Calculated properties

compound & space group & case & method & remark & result & measured \\
\hline
TiMoRu6 & P4/mmm & - & PBEsol+SOC & - & DOS within ~0.2 eV of EF 1.163 states/eV per atom & - \\
KGaC₂O₆ & R-3, no. 148 & - & r2SCAN & without LO-TO splitting & highest Γ-point phonon frequency 1422 cm^-1 & - \\
MgTe & R3m & -1% biaxial strain in the (0001) plane & PBEsol+D3(BJ) & - & volume per atom 31.8 Å³/atom & unstrained MgTe (P63mc): volume 32.42 Å³/atom (diffraction) \\
Mg₃Hf₂TiIr₃Al₃ & Imm2, no. 44 & (001) biaxial strain, ε∥ = +1.5%, ε⊥ = 0 & r2SCAN & without LO-TO splitting & highest Γ-point phonon frequency 375 cm^-1 & - \\
MgZrRu₄ & F-43m, no. 216 & - & PET-OMat-S (machine-learned potential) & - & volume per atom 16.3 Å³/atom & - \\
AgBSe₂ & C2/m, no. 12 & - & r2SCAN & - & lattice parameter a 10.81 angstrom; lattice constant b 7.743 angstrom; cell length c 4.024 angstrom; crystal density 5.618 g cm⁻³; average distance from each atom to its closest neighbor 2.116 angstrom; lattice angle β of the conventional cell 103.8 ° & - \\
K₂CdGeS₄ & I-4, no. 82 & - & r2SCAN & - & lattice parameter a 7.200 angstrom; cell length c 8.348 angstrom; crystal density 3.004 g cm⁻³; average distance from each atom to its closest neighbor 2.516 angstrom & - \\
YTiCu2 & P4/mmm & - & PBEsol & - & polycrystalline longitudinal sound velocity 4.809 km/s; aggregate shear-wave velocity VS 2.346 km/s; θD from elastic constants 306.2 K & - \\
LiCuS & F-43m, no. 216 & - & SG4 & without LO-TO splitting & highest Γ-point phonon frequency 395 cm^-1 & - \\
PtCuAl₂ & P-6m2, no. 187 & - & MACE-MPA-0 (machine-learned potential) & - & G_VRH 41.92 GPa; VRH Young's modulus 113.1 GPa; single-crystal elastic constant C11 151.5 GPa; single-crystal elastic constant C12 90.87 GPa; single-crystal elastic constant C13 110.2 GPa; single-crystal elastic constant C33 233.7 GPa & - \\
Y2TeS & R3m & - & PBEsol & - & enthalpy of formation -1.82 eV per atom & - \\
Ba₂SrCa & P4mm, no. 99 & - & LDA & - & volume per atom 48.0 Å³/atom & - \\
SrZrO₂S & P4mm, no. 99 & - & r2SCAN & - & hole effective mass (harmonic mean over directions) 1.066 m_0 & - \\
Au₂AgAl & R-3m, no. 166 & - & PBEsol & - & ρ × λ (directional average) 13.52 10⁻¹⁶ Ω m²; (ρλ)_ab 13.10 10⁻¹⁶ Ω m²; c-axis resistivity scaling figure of merit (ρ0λ) 14.42 10⁻¹⁶ Ω m²; ν (Hill average) 0.410; polycrystalline longitudinal sound velocity 3.473 km/s; aggregate shear-wave velocity VS 1.357 km/s & - \\
Ni₂AuSn & Fm-3m, no. 225 & - & r2SCAN & - & lattice parameter a 6.138 angstrom; crystal density 12.44 g cm⁻³; average distance from each atom to its closest neighbor 2.658 angstrom & - \\
LaMg & Cmcm, no. 63 & keeping the LaIn lattice & PBEsol & without LO-TO splitting & highest Γ-point phonon frequency 276 cm^-1 & - \\
rocksalt CdO & - & biaxial ε∥ = +1.2%, (001) plane & SCAN & - & volume per atom 13.1 Å³/atom & unstrained CdO (Fm-3m): volume 12.95 Å³/atom (diffraction) \\
ScHfCo₄ & F-43m, no. 216 & - & r2SCAN & - & electron-phonon resistivity at 300 K 35.6 μΩ cm & - \\
AlSiP & R3m, no. 160 & - & LDA & doubtful: it includes the strain energy of another functional's geometry & enthalpy of formation -0.35 eV per atom & - \\
Au2ZnSiTe4 & I-42m & - & PBEsol & without LO-TO splitting & highest Γ-point phonon frequency 322 cm^-1 & - \\
Rb₂GeCl₅Br & I4mm, no. 107 & - & LAK & doubtful: it includes the strain energy of another functional's geometry & enthalpy of formation -1.63 eV per atom & - \\
CaLa2Al2 & Cmmm & - & PBEsol & - & lattice parameter a 4.303 angstrom; lattice constant b 16.16 angstrom; cell length c 4.430 angstrom; crystal density 4.008 g cm⁻³; average distance from each atom to its closest neighbor 2.999 angstrom & - \\
Ga₈TeSe₇ & P3m1, no. 156 & - & LDA & doubtful: it includes the strain energy of another functional's geometry & enthalpy of formation -0.50 eV per atom & - \\
ScHf₂B₆ & P6/mmm, no. 191 & - & PET-OMAD-S (machine-learned potential) & - & G_VRH 203.9 GPa; VRH Young's modulus 463.1 GPa; single-crystal elastic constant C11 523.4 GPa; single-crystal elastic constant C12 45.15 GPa; single-crystal elastic constant C13 103.9 GPa; single-crystal elastic constant C33 363.5 GPa & - \\